{"formula": "AlBN2", "sg": "Pmma", "xc": "r²SCAN+rVV10", "theoretical E_gap [eV]": 2.77}
{"formula": "2H-TaS2", "xc": "vdW-DF-cx", "D(E) averaged from about 0.2 eV below to about 0.2 eV above EF [states/eV per atom]": 0.745}
{"formula": "trigonal Ca3SiSe", "sg": "P3m1, No. 156", "xc": "GGA-PBE", "ΔHf [eV per atom]": -0.82}
{"formula": "rhombohedral Cr3LaB4O12", "sg": "R32, No. 155", "xc": "PBE+U", "unit cell dimension a [Å]": 9.661, "c lattice constant [Å]": 7.727}
{"formula": "ferroelectric LiNbO3", "sg": "R3c", "case": "started as R3c", "xc": "r²SCAN", "remark": "doubtful: it includes the strain energy of another functional's geometry", "total energy with respect to the R-3 structure [meV atom⁻¹]": -31.42}
{"formula": "beta-Si3N4", "sg": "P6_3/m, No. 176", "case": "pressure: 8 GPa", "xc": "GGA-PBEsol", "unit cell dimension a [Å]": 7.545, "c lattice constant [Å]": 2.884, "D_calc [g/cm3]": 3.277, "average nearest-neighbor distance [Å]": 1.719, "shortest center-to-vertex distance in the Si coordination polyhedron [Å]": 1.717, "maximum first-shell bond length around silicon [Å]": 1.725, "lab value": "Si3N4 (P63/m) at ambient pressure: density = 3.2 g/cm³ (ceramic, hot-pressed, >95% Si3N4); Si3N4 (β, P63/m) at ambient pressure: a = 7.61, c = 2.91 Å"}
{"formula": "tetragonal ZrO2", "case": "pressure: 5 GPa", "xc": "PET-OMat-S+D3(BJ) (machine-learned potential)", "remark": "without LO-TO splitting", "top zone-centre optical mode [cm⁻¹]": 659, "lab value": "ZrO2 (tetragonal, P42/nmc) at ambient pressure: highest zone-centre phonon = 648 cm⁻¹ (powder, Raman spectroscopy)"}
{"formula": "tetragonal Ge2Si", "sg": "I-4m2, No. 119", "case": "under biaxial strain of +2% in the (110) plane, other dimensions fixed", "xc": "r²SCAN", "lowest optical phonon frequency at Γ (imaginary shown as negative) [cm⁻¹]": 83.95}
{"formula": "monoclinic Co4B3", "sg": "C2/c, No. 15", "xc": "GGA-PBEsol", "volume per atom [Å3/atom]": 8.1}
{"formula": "tetragonal TaFeBa2O6", "sg": "P4/mmm, No. 123", "case": "treated as non-magnetic", "xc": "GGA-PBE", "remark": "doubtful", "D(E) averaged from about 0.4 eV below to about 0.4 eV above EF [states/eV per atom]": 0.553}
{"formula": "VO2(B)", "sg": "C2/m, No. 12", "case": "[010]–[100] shear strain: +6.75%", "xc": "GGA-PBE", "D(E) averaged from about 0.4 eV below to about 0.4 eV above EF [states/eV per atom]": 0.421, "electron spin polarization in an energy window around EF [%]": 92.75, "largest atomic spin magnetic moment [Bohr magnetons]": 1.175, "energy difference ΔE with respect to the unstrained lattice [meV atom⁻¹]": 9.082, "shear stress component [GPa]": 3.774}
{"formula": "rhombohedral BiKO2", "sg": "R-3m, No. 166", "case": "pressure: 5 GPa", "xc": "r²SCAN+D3(BJ)", "remark": "doubtful", "harmonic average of the effective mass of holes over crystal directions [m_e]": 2.016}